When ScInN2 in #141 is calculated with DFT (PBEsol), the energy of formation is -0.90 eV per atom.

We ran DFT (PBE) on Li2Zn2PAs in #160 and found that its energy of formation is -0.54 eV per atom.

We ran DFT (PBEsol) on Cd2BiSbGa2S8 in C2 and found that its energy of formation is -0.42 eV per atom.

We ran DFT (PBE) on Na3LiC4 in Pmm2 and found that its energy of formation is 0.14 eV per atom.

We ran DFT (PBEsol) on RuIrNiCu in Pmm2 (remark: doubtful: it includes the strain energy of another functional's geometry) and found that its energy of formation is 0.09 eV per atom.

When TiNiGeSi in #31 is calculated with MACE-MPA-0 (machine-learned potential), the energy of formation is -0.43 eV per atom.

We ran DFT (PBEsol) on t-zirconium dioxide and found that its energy of formation is -3.54 eV per atom. Experimentally, ZrO2 (phase not stated) has a formation enthalpy of -1100 kJ/mol (293 K).

We ran SevenNet-l3i5 (machine-learned potential) on YRu2Si2 in I4/mmm and found that its energy of formation is -0.92 eV per atom.

When yttrium tantalate (YTaO4) in #4 is calculated with DFT (PBE), the energy of formation is -3.17 eV per atom. Experiment gives YTaO4 (M' monoclinic, P2/c) a formation enthalpy of -2067 kJ/mol (powder, 298 K, oxide melt solution calorimetry with literature oxide enthalpies).

When Hf4N3 in #139 is calculated with r2SCAN meta-GGA, the energy of formation is -1.62 eV per atom.

We ran DFT (PBE) on Ti4Ni4Si3Ge in Pm and found that its energy of formation is -0.80 eV per atom.

When a sheet of Si3H in P-3m1 (1 layer) is calculated with PET-MAD-S 1.6 (machine-learned potential) (remark: doubtful: it includes the strain energy of another functional's geometry), the energy of formation is 0.05 eV per atom.

When Ag2Ni2Cd3Sn3 in #6 is calculated with DFT (PBE), the energy of formation is -0.02 eV per atom.

When ScSb3Se2Te4 in #6 is calculated with rev-vdW-DF2, the energy of formation is -0.51 eV per atom.

When HfSnO4 in #12 is calculated with DFT (PBEsol) (remark: doubtful: it includes the strain energy of another functional's geometry), the energy of formation is -2.59 eV per atom.

We ran LAK on Sr4Sb4Bi3P in #107 (remark: doubtful: it includes the strain energy of another functional's geometry) and found that its energy of formation is -0.48 eV per atom.

We ran DFT-LDA on In4AlP3As2 in #160 and found that its energy of formation is -0.25 eV per atom.

When GaAlP2 in #160 is calculated with RPBE, the energy of formation is -0.53 eV per atom.

We ran r2SCAN meta-GGA on HfGe2TiO8 in #82 (remark: doubtful: it includes the strain energy of another functional's geometry) and found that its energy of formation is -2.67 eV per atom.

We ran DFT (PBE) on TaMoN2 in P63/mmc and found that its energy of formation is -0.77 eV per atom.

We ran PBE+D3(BJ) on Zn2NCl in R3m and found that its energy of formation is -0.31 eV per atom.

When HfTiTe10 in #38 is calculated with DFT (PBE) (remark: doubtful: it includes the strain energy of another functional's geometry), the energy of formation is -0.43 eV per atom.

When InGaSbAs in #160 is calculated with DFT (PBEsol), the energy of formation is -0.17 eV per atom.

We ran PBE+D4 on Ga4AlAs5 in #82 (remark: doubtful: it includes the strain energy of another functional's geometry) and found that its energy of formation is -0.33 eV per atom.